Simulation summary

As2BiIn4Sb [C2]
functional: MACE-MPA-0 (machine-learned potential)
shear modulus (VRH average): 15.20 GPa
modulus of elasticity (Hill average): 40.83 GPa
highest Γ-point phonon frequency of the simulation cell: 191.0 cm⁻¹
total energy with respect to the P-4m2-ordered phase: 1.506 meV atom⁻¹
Poisson's ratio (Voigt–Reuss–Hill average): 0.343
polycrystalline longitudinal sound velocity: 3.323 km/s

Al2O5Si [Cmcm]
functional: rigid-ion Morse (force field)
remark: doubtful: it relaxed to a cell whose proportions differ from the given one's by over 8%
shear modulus (VRH average): 83.92 GPa
modulus of elasticity (Hill average): 219.2 GPa
Poisson's ratio (Voigt–Reuss–Hill average): 0.306
polycrystalline longitudinal sound velocity: 9.178 km/s
vt (polycrystal): 4.853 km/s
ΘD (elastic): 764.2 K
expt.: Al2O5Si (Pnma): Debye temperature = 900 K (calorimetric, adiabatic calorimetry below about 20 K); Al2O5Si (andalusite, Pnnm): longitudinal speed of sound = 9.573 km/s (single crystal, Reuss average of single-crystal stiffnesses, Brillouin scattering), transverse speed of sound = 5.651 km/s (single crystal, Voigt average from single-crystal constants, Brillouin scattering); Al2O5Si (sillimanite, Pnma): shear modulus = 91.5 GPa (298 K, Voigt-Reuss-Hill average), Young's modulus = 236 GPa (single crystal, isotropic average), Poisson's ratio = 0.2705 (single crystal, isotropic average)

Ir-Rh-Cd compound IrRh6Cd [P4/mmm], same cell size and shape as IrRh6Zn
functional: HSE
shear modulus (VRH average): 163.7 GPa
modulus of elasticity (Hill average): 419.3 GPa
stiffness matrix element C11: 497.8 GPa
stiffness matrix element C12: 230.5 GPa
stiffness matrix element C13: 237.7 GPa
stiffness matrix element C33: 464.6 GPa

Ag3SeH [Pm-3m]
functional: LDA
shear modulus (VRH average): 24.49 GPa
modulus of elasticity (Hill average): 68.77 GPa
stiffness matrix element C11: 141.8 GPa
stiffness matrix element C12: 108.0 GPa
stiffness matrix element C44: 31.44 GPa
Poisson's ratio (Voigt–Reuss–Hill average): 0.404